Computed values

We ran rev-vdW-DF2 on 2H-WS2 in P63/mmc and found that its cell parameter a is 3.170 Å, its c lattice constant is 12.40 Å, its D_calc is 7.631 g/cm^3, its mean NN distance is 2.416 Å and its mean layer spacing is 6.201 Å. In experiments on WS2 (P63/mmc), a = 3.153, c = 12.323 Å (2H, X-ray diffraction) and the density is 7.5 g/cm³ (hexagonal, 298 K).